DFT results

With r2SCAN, we obtain for orthorhombic Ag2Au10Cu21Pd3 (space group Pmmm) a ΔH_f of -0.06 eV per atom. Calculations on the (001) facet of orthorhombic Cs2HfO3 (space group Cmce) with r2SCAN yield a γ_surf of 0.26 J m⁻². With r2SCAN, we obtain for the (001) facet of orthorhombic Au2Mn3Pt7 (space group C2221) a γ_surf of 1.55 J m⁻². With PBEsol, we obtain for NaGaSi (space group P63/mmc) a net magnetic moment μ of 0.00 μB per atom. Calculations on the (01-12) facet of rhombohedral Ge8Mn9Pd10 (space group R3) with r2SCAN yield a γ_surf of 1.19 J m⁻². With r2SCAN, we obtain for hexagonal BIr2 (space group P63/mmc) a ΔH_f of -0.15 eV per atom. Calculations on interstitial He in Zr3O3N2 (space group Cmcm) with r2SCAN yield an E_b of one added He atom of -0.30 eV, an effective volume of one added helium atom of 0.9 Å^3 and a difference in total cell magnetic moment (with minus without one interstitial He atom) of 0.00 μ_B. Calculations on hexagonal Ba2Ge5O18Si3 (space group P-6) with HSE06 yield a V/N of 13.5 A^3/atom. Calculations on monoclinic AlCd11PTe15Zn4 (space group Cm) with HSEsol yield a theoretical band gap of 1.70 eV. With TASK, we obtain for tetragonal Ge2O6Si (space group P42/mnm) a theoretical band gap of 4.46 eV. With r2SCAN+U, we obtain for the (11-20) facet of rhombohedral MgNi7O16Si4 (space group R-3m) a γ_surf of 2.00 J m⁻². With r2SCAN+rVV10, we obtain for Ta4TeS7 (space group P63mc) an exfoliation energy per unit area of 20.3 meV/Å². Calculations on orthorhombic BiS3Sb (space group Pnma) with HSE06+D3 yield a net magnetic moment μ of 0.00 μB per atom. With r2SCAN, we obtain for TiPt5Si (space group I4/mmm) a G of 99 GPa and an E of 262 GPa. Calculations on the (100) facet of orthorhombic Ag47BiS24 (space group Amm2) with r2SCAN yield a γ_surf of 0.40 J m⁻². With HSE06, we obtain for hexagonal MnTe3V2 (space group P63/mcm) a theoretical smallest direct gap of 1.54 eV and a theoretical energy gap including spin-orbit interaction of 1.38 eV. Calculations on monoclinic La2MnO6Ti (space group P21/c) with r2SCAN+U yield a V/N of 12.8 A^3/atom. With r2SCAN, we obtain for orthorhombic BeMgSe2 (space group Pna21) a crystal density of 3.71 g/cm3, an E_hull (compound itself excluded from the hull) of 39 meV atom⁻¹ and a cohesive energy of 3.81 eV per atom. With HSE06, we obtain for Bi16Ge2Si10O47(O2) (space group P1) a ΔH_f of -1.90 eV per atom. Calculations on the (001) facet of tetragonal Hg2In4Pd5 (space group I4/mmm) (slab: large) with r2SCAN yield an energy of oxygen adsorption with the regularized-restored SCAN (r²SCAN) functional of 1.85 eV, a r2SCAN E_ad(OOH) of 3.76 eV and a ΔE(O*) − ΔE(OOH*) computed with r2SCAN of -1.91 eV. Calculations on trigonal Al4GeSe3 (space group P-3m1) with r2SCAN yield a crystal density of 3.42 g/cm3, an E_hull (compound itself excluded from the hull) of 126 meV atom⁻¹, a cohesive energy of 3.78 eV per atom and a DOS at E_F of 0.09 per eV per atom. Measurements on SeSn (Pnma) find a formation enthalpy of -21.7 kcal/mol (298 K, hot-zone calorimetry). Calculations on α-SeSn with rev-vdW-DF2 yield a ΔH_f of -0.47 eV per atom. Calculations on monoclinic Ga2GeMn3Pd2Rh4 (space group P21/m) with r2SCAN yield a theoretical band gap of 0.00 eV. Calculations on orthorhombic B2CsGa2KO7 (space group C2221) with HSE06 yield a theoretical smallest direct gap of 5.33 eV. With r2SCAN, we obtain for AcPd2Pb (space group Pmma) a G of 21 GPa and an E of 58 GPa. With r2SCAN, we obtain for trigonal I2Ir5Sn4 (space group P-3m1) (remark: the magnetic order is undecided) a net magnetic moment μ of 0.11 μB per atom. Calculations on L12 FePd3 with r2SCAN yield a G of 72 GPa and an E of 192 GPa. With r2SCAN+rVV10, we obtain for hexagonal KLa2Te3 (space group P63/mmc) a bulk elastic modulus of 36 GPa. With r2SCAN, we obtain for triclinic Al6NiO12Ti (space group P-1) a G of 133 GPa and an E of 338 GPa. Experimentally, BaLi2Se4Sn (I-42m) has a band gap of 2.18 eV (powder). Calculations on tetragonal BaLi2Se4Sn (space group I-42m) with HSE06 yield a theoretical band gap of 2.62 eV. Calculations on triclinic Be8GaTe12Zn3 (space group P1) with r2SCANh yield a ΔH_f of -0.47 eV per atom. With r2SCAN, we obtain for orthorhombic K3O10W3 (space group Cmcm) a crystal density of 6.35 g/cm3, an E_hull (compound itself excluded from the hull) of 13 meV atom⁻¹, a cohesive energy of 5.79 eV per atom and a DOS at E_F of 0.07 per eV per atom.